DFT results

Calculations on ordered Bi2S2.5Te0.5 (C2/m) with PET-OMAD-S (machine-learned potential) yield a formation energy per atom of -0.3 eV atom⁻¹.

With r2SCAN-L, we obtain for Pd3CuZn2 (P4/mmm) a formation energy per atom of -0.4 eV atom⁻¹.

With DFT-HSE06, we obtain for Nb2RuNi (P4/mmm) a formation energy per atom of -0.2 eV atom⁻¹.

Calculations on sodium auride (Cmcm) with optB88-vdW (remark: doubtful: it includes the strain energy of another functional's geometry) yield a formation energy per atom of -0.3 eV atom⁻¹.

Calculations on SnGe3RuP4 (P1) with DFT-HSE06 yield a formation energy per atom of -0.3 eV atom⁻¹.

Calculations on half-Heusler VCoSn (F-43m) with DFT (LDA) yield a formation energy per atom of -0.2 eV atom⁻¹.

Calculations on TiTa2Mo5 (I4/mmm) with DFT-r2SCAN yield a formation energy per atom of -0.1 eV atom⁻¹.

With PET-OMat-S (machine-learned potential), we obtain for ordered HfTe0.5Se0.5 (Pc) a formation energy per atom of -0.8 eV atom⁻¹.

Calculations on nickel monoboride (Pnma) with TM yield a formation energy per atom of -0.3 eV atom⁻¹. In experiments on NiB (Cmcm), the formation enthalpy is -46 kJ/mol (quoted from thermochemical reference data).

With SCAN+rVV10, we obtain for ordered CdS0.4Te0.6 (I-4m2) a formation energy per atom of -0.6 eV atom⁻¹.

Calculations on In2Bi (P63/mmc) with DFT-HSE06 yield a formation energy per atom of 0.0 eV atom⁻¹.

With DFT-HSE06, we obtain for TaZnRhAl (F-43m) a formation energy per atom of -0.4 eV atom⁻¹.

With PET-MAD-S 1.6 (machine-learned potential), we obtain for Hf2TiZr6Ag3 (Cmmm) a formation energy per atom of 0.0 eV atom⁻¹.

With rev-vdW-DF2, we obtain for BaMg2AuZn (I4mm) a formation energy per atom of -0.4 eV atom⁻¹.

Calculations on Hf3N4 (C2/m) with DFT (LDA) yield a formation energy per atom of -2.0 eV atom⁻¹.

With DFT-PBEsol, we obtain for SrMgPt2Sn (I-4m2) a formation energy per atom of -0.8 eV atom⁻¹.

Calculations on YCo2Si2 (I4/mmm) with RPA@r2SCAN yield a formation energy per atom of -0.7 eV atom⁻¹.

Calculations on AgAuAlAsS4 (P1) with MACE-MPA-0+D3(BJ) (machine-learned potential) yield a formation energy per atom of -0.4 eV atom⁻¹.

Calculations on GaIn4As3Sb2 (R3m) with DFT-HSE06 yield a formation energy per atom of -0.3 eV atom⁻¹.

Calculations on TiVInC (P-6m2) with BLYP yield a formation energy per atom of -0.5 eV atom⁻¹.

Calculations on BaSr2As2 (P-3m1) with DFT-HSE06 yield a formation energy per atom of -1.3 eV atom⁻¹.

Calculations on CdZn2SSe2 (Cm) with DFT-PBEsol yield a formation energy per atom of -0.7 eV atom⁻¹.

With DFT (LDA), we obtain for AsCl2Br (P1) a formation energy per atom of -0.8 eV atom⁻¹.

Calculations on Cu2POF5 (Imm2) with DFT-PBEsol yield a formation energy per atom of -1.7 eV atom⁻¹.